{"compound": "RbCaTaO4", "space_group": "#148", "method": "r²SCAN", "remark": "without LO-TO splitting", "maximum zone-center phonon frequency (no LO-TO splitting) [1/cm]": 866}
{"compound": "LiLa2Ga", "space_group": "#225", "method": "r²SCAN", "ΔHf [eV/atom]": -0.34}
{"compound": "LaRhSe", "space_group": "#216", "method": "DD-r2SCANH with spin-orbit coupling", "excess of the smallest direct bandgap over the fundamental bandgap at the DD-r2SCANH level [eV]": 0.00}
{"compound": "LiMgPS4", "space_group": "#82", "method": "r2SCAN, of the electrons alone, at long wavelengths", "index of refraction": 1.969, "birefringence": 0.001}
{"compound": "V2S5", "space_group": "C2/m", "method": "GGA-PBEsol", "net spin moment [μB/atom]": 0.00}
{"compound": "Y3Sc2Ge3", "space_group": "#193", "method": "r2SCAN, from the Fermi surface", "average plasma frequency [eV]": 1.80}
{"compound": "vacancy-ordered double perovskite Cs2ZrCl6", "method": "an optimally tuned hybrid (PBE-based)", "tuned short-range exact-exchange mixing parameter [%]": 43.3, "Wannier function spread (tuning orbital) [Å²]": 1.74}
{"compound": "NaCuHfSe2S", "space_group": "#63", "method": "r²SCAN", "ρ [g/cm^3]": 6.04, "energy relative to the most stable decomposition products [meV atom⁻¹]": 13, "atomization energy per atom [eV/atom]": 4.50}
{"compound": "SrPtHg8", "space_group": "#123", "method": "r²SCAN", "solar absorptivity of a planar surface [%]": 34, "quasi-static Q_LSPR (−ε1/ε2) at 633 nm": 0.79, "reflectance R at λ = 633 nm [%]": 67, "luminous transmittance in daylight (10 nm film) [%]": 32}
{"compound": "PbHg2F6", "space_group": "#71", "method": "r²SCAN", "min. optical phonon freq. [1/cm]": 60, "width of the negative-permittivity region between 30 and 330 cm⁻¹ [1/cm]": 141}
{"compound": "Cs3Cd2I2Br5", "space_group": "I4/mmm", "method": "GGA-PBEsol", "volume per atom [A^3/atom]": 37.2}
{"compound": "TeCl4", "space_group": "#92", "method": "r2SCAN+rVV10", "volume per atom [A^3/atom]": 31.5, "observed": "TeCl4 (C2/c): volume 29.59 Å³/atom (173 K, diffraction)"}